First-principles data

monoclinic CuAgAu2Ga4O8 in C2/m | r2SCAN meta-GGA | atomic volume: 11.7 Å^3/atom
monoclinic In3Al2NP4 in Cm | MACE-MPA-0+D3(BJ) (machine-learned potential) | atomic volume: 20.9 Å^3/atom
monoclinic CaMgLa4Se6 in P2/m | MS-PBEl | atomic volume: 27.1 Å^3/atom
monoclinic MgPb7Se7S in Cm | PET-OMAD-S (machine-learned potential) | atomic volume: 27.1 Å^3/atom
tetragonal Rb2CuAuI6 in I4/mmm | r2SCAN meta-GGA | atomic volume: 40.1 Å^3/atom
Na2CdSiSe4 in I-42m | r2SCAN+rVV10 | atomic volume: 23.4 Å^3/atom
rhombohedral GaAlO3 in R3c | HSE06 hybrid DFT | atomic volume: 9.0 Å^3/atom
orthorhombic CGeSi3 in Imm2 | SOGGA | atomic volume: 15.7 Å^3/atom
tetragonal germanium disulfide in I-42d | DFT-LDA (remark: doubtful: it relaxed to a cell whose proportions differ from the given one's by over 8%) | atomic volume: 21.7 Å^3/atom; vs experiment: volume 22.88 Å³/atom (diffraction)
rhombohedral KLiNb2O6 in R3 | vdW-DF-cx | atomic volume: 12.3 Å^3/atom
orthorhombic PdInPb in Ima2 | DFT-LDA | atomic volume: 20.7 Å^3/atom
orthorhombic CdZn2Te3 in Cmc21 | HSE06 hybrid DFT | atomic volume: 31.0 Å^3/atom